Calculated properties

1. tetragonal HfNbCu in P4/nmm, on the lattice of HfMoCu: PBEsol lowest zone-center optical phonon frequency (negative if imaginary) 71.04 cm^-1
2. tetragonal MnCo2Pt in P4/mmm: PBEsol compression modulus 213 GPa
3. SiTe in Cmc21, -1% biaxial strain in the (010) plane: r2SCAN+D3(BJ) volume per atom 28 A^3/atom
4. chalcopyrite ZnGeAs2 in I-42d, +3.6% biaxial strain in the (110) plane, other dimensions held: PET-OMat-S (machine-learned potential) E_strained − E_unstrained 25.75 meV atom⁻¹, average in-plane stress (tensile positive) 4.414 GPa
5. trigonal HfZr2MoN4 in P3m1: r2SCAN+SOC volume per atom 11 A^3/atom
6. hexagonal FeNi5 in P-6m2: HSE06 formation energy per atom -0.1 eV/atom
7. SrZnO2 in R-3m: WC electron band mass 0.50 m_0
8. orthorhombic CsRb4I2Cl3 in Immm: r2SCAN formation energy per atom -2.0 eV/atom
9. monoclinic In2S2Te in Cc: PBEsol electron band mass 0.16 m_0
10. tetragonal Ca3Zn2Ga in P4/mmm: r2SCAN (remark: without LO-TO splitting) highest Γ-point phonon frequency 180 cm^-1
11. rhombohedral Hf2TiSe6 in R-3, -3% biaxial strain in the (0001) plane: vdW-DF3-opt1 DOS within ~0.2 eV of E_F 0.172 states/eV per atom
12. rhombohedral Bi2O3 (bismuth(III) oxide) in R-3c: r2SCAN volume per atom 16 A^3/atom [experimental value: Bi2O3 (P-421c): volume = 16.91 Å³/atom (diffraction)]
13. cubic Pd7Cd in Fm-3m: PET-MAD-S 1.6 (machine-learned potential) isotropic aggregate V_P 4.334 km/s, transverse wave speed c_T in a polycrystalline solid 1.953 km/s, θ_D from the mean sound velocity 263.9 K
14. KHS in P21/m, +2.4% biaxial strain in the (001) plane: r2SCAN+D3(BJ) static k value 6
15. trigonal Al2AsSb in P3m1, +0.5% biaxial strain in the (0001) plane: MACE-MPA-0 (machine-learned potential) volume per atom 27 A^3/atom
16. Y6MoO12 in R-3, -3% uniaxial strain along [11-20]: r2SCAN+D3(BJ) ε_∞ (isotropic average) 4.461, directionally averaged long-wavelength refractive index 2.112
17. monoclinic wolframite-type copper tungstate, +2% biaxial strain in the (010) plane: PBEsol (remark: not the ground state) volume per atom 11 A^3/atom [experimental value: unstrained CuWO4 (P-1): volume = 11.10 Å³/atom (diffraction)]
18. tetragonal Ta3W5 in I-4m2: LDA DOS within ~0.2 eV of E_F 0.428 states/eV per atom
19. Ta3Mn3Ir3AlTl2 in Imm2: r2SCAN formation energy per atom -0.1 eV/atom
20. tetragonal YAu3Ge in P4mm: PBEsol DOS within ~0.2 eV of E_F 0.436 states/eV per atom, G_H 30.21 GPa, modulus of elasticity (Hill average) 83.67 GPa, second-order elastic constant C11 156.0 GPa, second-order elastic constant C12 77.51 GPa, second-order elastic constant C13 116.9 GPa
21. tetragonal HfCo2Cu in P4/mmm: r2SCAN+rVV10 DOS within ~0.2 eV of E_F 0.408 states/eV per atom, average band velocity magnitude at E_F 3.193 10⁵ m/s, electron spin polarization in an energy window around E_F -86.55 %, highest spin moment of any atom 0.705 μ_B
22. tetragonal SiGe in P4322, +2.4% uniaxial strain along [001]: PBEsol calculated smallest valence-to-conduction band gap at the same k-point 0.382 eV
23. ZrVAl2 in P4/mmm, on the lattice of TiVAl2: PBEsol (remark: doubtful) electron-phonon resistivity at 300 K 19 uOhm cm
24. tetragonal Sn2PbSi5 in P-42m, -1.5% uniaxial strain along [001]: PET-MAD-S 1.6 (machine-learned potential) (remark: without LO-TO splitting) highest Γ-point phonon frequency 425 cm^-1
25. cubic Ba3AsBr3 in Pm-3m: PET-OMat-S (machine-learned potential) formation energy per atom -1.9 eV/atom
26. Cs2SN2 in R-3m: r2SCAN volume per atom 29 A^3/atom
27. rhombohedral Cd3Hg2STe4 in R3m: HSE06 calculated band gap 0.6 eV
28. orthorhombic YGaAl3N5 in Imm2, +1.5% biaxial strain in the (100) plane: TASK calculated band gap 3.2 eV
29. monoclinic CsTlHgS2 in P2/c: r2SCAN electron band mass 0.42 m_0
30. monoclinic AlBN2 in Pm, +2% uniaxial strain along [100]: rVV10 volume per atom 10 A^3/atom
31. orthorhombic Ba2SrO3 in Immm: PBEsol (remark: without LO-TO splitting) highest Γ-point phonon frequency 323 cm^-1
32. orthorhombic PtRh2Cu in Cmmm: HSE03 volume per atom 14 A^3/atom